Computed values

monoclinic ThC (C2/m, no. 12) was studied in the RPA on the volume (on r²SCAN's orbitals), where its RPA atomic volume equals 18.87 Å³/atom. As measured, ThC (Fm-3m) has a volume of 24.46 Å³/atom (diffraction). cubic CsAg (Pm$\bar{3}$m, no. 221) was studied in the RPA on the volume (on r²SCAN's orbitals), where its RPA atomic volume equals 42.50 Å³/atom. Within the RPA on the volume (on r²SCAN's orbitals), δ-AlO(OH) (Pmn2$_{1}$, no. 31) is found to have a RPA atomic volume of 7.20 Å³/atom. Experiment gives AlO(OH) (Pmn21) a volume of 7.05 Å³/atom (diffraction). tetragonal ThCo$_{2}$Si$_{2}$ (I4/mmm, no. 139) was studied in the RPA on the volume (on r²SCAN's orbitals), where its RPA atomic volume equals 15.70 Å³/atom. Within the RPA on the volume (on r²SCAN's orbitals), orthorhombic Li$_{5}$AsO (Pna2$_{1}$, no. 33) is found to have a RPA atomic volume of 12.76 Å³/atom. Within the RPA on the volume (on r²SCAN's orbitals), rhombohedral La$_{2}$Co$_{7}$ is found to have a RPA atomic volume of 15.50 Å³/atom. lithium aluminum chloride (Li6AlCl9) (P-31m) was studied in the RPA on the volume (on r²SCAN's orbitals), where its RPA atomic volume equals 17.92 Å³/atom. Within the RPA on the volume (on r²SCAN's orbitals), CaGaAlSe4 (P4/nbm) is found to have a RPA atomic volume of 24.88 Å³/atom. γ-Fe was studied in the RPA on the volume (on r²SCAN's orbitals), where its RPA atomic volume equals 12.56 Å³/atom. In the lab, Fe (Fm-3m) shows a volume of 11.58 Å³/atom (diffraction). TaNbIr6 (Fm-3m) was studied in the RPA on the volume (on r²SCAN's orbitals), where its RPA atomic volume equals 14.79 Å³/atom. Within the RPA on the volume (on r²SCAN's orbitals), cubic ZrTiFe$_{4}$ (F$\bar{4}$3m, no. 216) is found to have a RPA atomic volume of 14.23 Å³/atom. orthorhombic Li$_{5}$CuO$_{3}$ (Cccm, no. 66) was studied in the RPA on the volume (on r²SCAN's orbitals), where its RPA atomic volume equals 8.86 Å³/atom.